First-principles data

Within HSE06 hybrid DFT, Rb2MnCl4 [#139] is found to have a calculated least direct gap of 5.59 eV.
TeO2 [#113] was studied in HSE06 hybrid DFT, where its calculated least direct gap equals 4.90 eV and its calculated band gap with spin-orbit coupling equals 3.73 eV. Measurements on TeO2 (alpha-TeO2 (paratellurite), P41212) find a smallest direct gap of 3.79 eV (powder, diffuse reflectance spectroscopy). Measurements on TeO2 (α, P41212) find an optical gap of 3.75 eV.
Within HSE06 hybrid DFT, SrBi2O6 [#162] is found to have a calculated least direct gap of 3.05 eV, a density of 6.97 g/cm³ and an energy above competing phases of 24 meV/atom.
Within HSE06 hybrid DFT, CdSc2Se4 [Fd-3m] is found to have a calculated least direct gap of 1.37 eV.
RbBaInAs2 [#12] was studied in HSE06 hybrid DFT, where its calculated least direct gap equals 1.78 eV, its density equals 4.69 g/cm³ and its energy above competing phases equals 27 meV/atom.
Within HSE06 hybrid DFT, SrZnF4 [#36] is found to have a calculated least direct gap of 7.15 eV.
NaAlTe2 [Fdd2] was studied in HSE06 hybrid DFT, where its calculated least direct gap equals 3.02 eV and its calculated band gap with spin-orbit coupling equals 2.78 eV.
Within optB86b-vdW, beta-NbON is found to have a calculated least direct gap of 1.72 eV. Experiment gives NbON (P21/c) a band gap of 2.1 eV (film).